crystal; symmetry; system; measured; method; remark; highest optical phonon frequency at Γ [cm-1]
Bi4Sb2S3; #164; -; -; LDA; without LO-TO splitting; 221
BeCdO2; Pmn21; -; -; r2SCAN; without LO-TO splitting; 848
HfNb3Sn2; #38; -; -; HSE06; without LO-TO splitting; 216
ordered Hf0.5Ti0.5Ge2; #38; -1.2% (001) biaxial strain; -; PET-OMat-S (machine-learned potential); without LO-TO splitting; 255
YBi3O4Se2; #38; (001) plane strained biaxially by +1%, remaining dimensions unchanged; -; r2SCAN; without LO-TO splitting; 510
Cd2Zn3S4Se; #44; -; -; Stillinger-Weber (force field); without LO-TO splitting; 450
Li2AgBiBr6; #146; +3% (0001) biaxial strain; -; r2SCAN+D3(BJ); without LO-TO splitting; 225
CaAg2In; #225; external pressure of 1.5 GPa; -; r2SCAN; without LO-TO splitting; 205
KPN2; #227; -; -; PBEsol; without LO-TO splitting; 1318
stannite Ag2CdSnSe4; -; (110) plane strained biaxially by +4.5%, remaining dimensions unchanged; -; PET-OMat-S (machine-learned potential); without LO-TO splitting; 191
wurtzite-derived Mg2SbN3; #36; -; -; PBEsol; without LO-TO splitting; 723
chalcopyrite CdGeAs2; -; +1.5% uniaxial strain parallel to [110]; CdGeAs2 (I-42d): highest zone-centre phonon 274 cm⁻¹ (at room temperature, by Raman scattering, on a slice of an ingot); GAM; without LO-TO splitting; 234
chalcopyrite ZnGeP2; -; +2.25% shear, axes [100] and [001]; unstrained ZnGeP2 (I-42d): highest zone-centre phonon 399 cm⁻¹ (optical phonon spectroscopy); r2SCAN; without LO-TO splitting; 395
Ga6As5Sb; Pmm2; -; -; GFN1-xTB (tight binding); without LO-TO splitting; 233
Ge5Si2C; #156; +1.5% uniaxial strain parallel to [11-20]; -; GFN1-xTB (tight binding); without LO-TO splitting; 700
WCo2Ni; #123; -; -; r2SCAN; without LO-TO splitting; 258